DFT results

Q: What does r2SCAN+rVV10 give for rhombohedral boron monosulfide?
A: The ρ is 2.604 g/cc, the average distance from each atom to its closest neighbor is 1.823 Å, the cell parameter a is 3.048 Å, the lattice parameter c is 20.38 Å and the mean distance d_avg of the 4 nearest atoms from the B site is 1.885 Å.
Experimentally, it has a = 3.059, c = 20.371 Å (rhombohedral r-BS, hexagonal setting, powder X-ray diffraction).

Q: What does DFT (r2SCAN) give for CdAu₂Ag₆Zn₃ (space group C2/m)?
A: The mean bond length at the Au site for 12-fold coordination is 2.866 Å and the mean bond length at the Cd site for 12-fold coordination is 2.888 Å.

Task: estimate the HSEsol result for LiScIrP (space group F-43m).
Answer: calculated lowest direct bandgap 0.760 eV

Q: What does DFT (r2SCAN) give for RbSc₂Cl₇ (space group Cmmm) (remark: without LO-TO splitting)?
A: The highest optical phonon frequency at Γ is 302 1/cm.

Task: estimate the DD-RSH-CAM result for Cs₃SeO₄F (space group P-43m) (with the lattice vectors of Cs₃TeO₄F).
Answer: calculated lowest direct bandgap 9.001 eV

Q: What does hybrid DFT (HSE06) give for ScCuHfS₄ (space group Imma)?
A: The calculated electronic band gap is 0.90 eV.

Q: What does PET-OMat-S (machine-learned potential) give for SrHfO3 (space group R-3c)?
A: The atomic volume is 13.9 A^3/atom.

Task: estimate the hybrid DFT (HSE06) result for MgScAlS₄ (space group Imma).
Answer: calculated electronic band gap 2.09 eV

Task: estimate the rVV10 result for Ti2TaS5Se (space group P3m1) (at 3 GPa) (remark: without LO-TO splitting).
Answer: highest optical phonon frequency at Γ 389 1/cm

Q: What does DFT (r2SCAN) give for CaGeSi (space group Imma)?
A: The density of states N(E) averaged over approximately E_F ± 0.2 eV is 0.357 states/eV per atom, the isotropically averaged Drude plasma energy is 5.978 eV and the mean ρ_0 × λ over crystal directions is 13.44 10⁻¹⁶ Ω m².

Q: What does hybrid DFT (HSE06) give for Ba₂CoZnN (space group P4/mmm)?
A: The atomic volume is 23.6 A^3/atom.

Q: What does DFT (PBEsol) give for cadmium diarsenide (space group I4₁22)?
A: The atomic volume is 24.7 A^3/atom.

Task: estimate the hybrid DFT (HSE06) result for BaCo₂F₆ (space group P-31m).
Answer: calculated electronic band gap 5.07 eV

Q: What does HSE06+D3 give for beta-InSe (space group P63/mmc) (+1% uniaxial strain along [11-20])?
A: The atomic volume is 30.4 A^3/atom.

Task: estimate the SevenNet-0 (machine-learned potential) result for AuCuAl₂Se₄ (space group I-4) (under +1.12% shear between [100] and [001]).
Answer: lowest zone-centre optic mode frequency (negative when imaginary) 18.81 1/cm

Q: What does DFT (r2SCAN) give for IrO2 (space group P42/mnm) (+2% uniaxial strain along [110])?
A: The calculated electronic band gap is 0.00 eV.
When unstrained IrO2 (rutile, P42/mnm) is measured, the band gap is 0 eV (metallic, no gap).

Q: What does DFT (r2SCAN) give for Sr₂SeH₂ (space group I4/mmm) (remark: doubtful)?
A: The orientationally averaged effective hole mass (harmonic average) is 0.934 m₀.

Task: estimate the DSH result for InAl₂P₃ (space group I-4m2).
Answer: calculated electronic band gap 2.36 eV

Task: estimate the rev-vdW-DF2 result for MgSn3 (space group I4/mmm) (remark: doubtful).
Answer: density of states N(E) averaged over approximately E_F ± 0.2 eV 0.537 states/eV per atom and ⟨v_F⟩ 9.649 10⁵ m/s

Task: estimate the PET-OMat-S (machine-learned potential) result for AgCuZnSiTe₄ (space group I-4).
Answer: atomic volume 29.0 A^3/atom

Q: What does DFT (r2SCAN) give for In3GaPAs3 (space group P3m1)?
A: The lowest zone-centre optic mode frequency (negative when imaginary) is 38.82 1/cm.

Task: estimate the hybrid DFT (HSE06) result for Zn2HgAsI3 (space group Pm) (+0.8% biaxial strain in the (010) plane).
Answer: cell parameter a 7.283 Å, lattice constant b 4.470 Å, lattice parameter c 7.766 Å, ρ 5.169 g/cc, average distance from each atom to its closest neighbor 2.566 Å and minimum distance from Hg to its nearest neighbors 2.510 Å

Q: What does PBE0-1/3 give for Pb₃S₂Se (space group Immm)?
A: The calculated lowest direct bandgap is 1.467 eV.

Task: estimate the GFN1-xTB (tight binding) result for TiSi₅C₆ (space group R3).
Answer: bulk modulus 186 GPa